compound, space group, system, experiment, theory, remark, mean atomic volume [A^3/atom]
orthorhombic ordered ZrCu2Si1.5Ge0.5, Amm2, -, -, r2SCAN+SOC, -, 14.5
monoclinic In4AsN2P, Cm, -, -, DFT-r2SCAN, -, 20.7
orthorhombic GaCl, Cmcm, -, -, PET-OMat-S+D3(BJ) (machine-learned potential), doubtful: it relaxed to a cell whose proportions differ from the given one's by over 8%, 26.3
In4BiSb3, P-43m, -, -, optB88-vdW, -, 38.0
tetragonal ordered In0.4Ga0.2Al0.4P, I-4m2, -, -, OFR2, -, 22.2
MgMnSi, P4/nmm, -, -, SevenNet-0 (machine-learned potential), doubtful: it relaxed to a cell whose proportions differ from the given one's by over 8%, 15.4
cubic Ta3Ni, Pm-3n, -, -, DFT-PBEsol, -, 16.0
hexagonal Zr2NTe, P63/mmc, -, -, DFT-HSE06, -, 17.4
purple plague (AuAl2), Fm-3m, -1% biaxial strain in the (111) plane, unstrained AuAl2 (Fm-3m): volume = 18.00 Å³/atom (diffraction), r2SCAN-L, -, 18.0
hexagonal Ti2PtLiIn2, P-6m2, -, -, MACE-MPA-0 (machine-learned potential), -, 17.5
Li2TeIBr5, Cm, +2% uniaxial strain along [100], -, r2SCAN+D3(BJ), -, 29.3
cubic BaZn, Pm-3m, -, -, BLYP, doubtful: it relaxed to a cell whose proportions differ from the given one's by over 8%, 32.0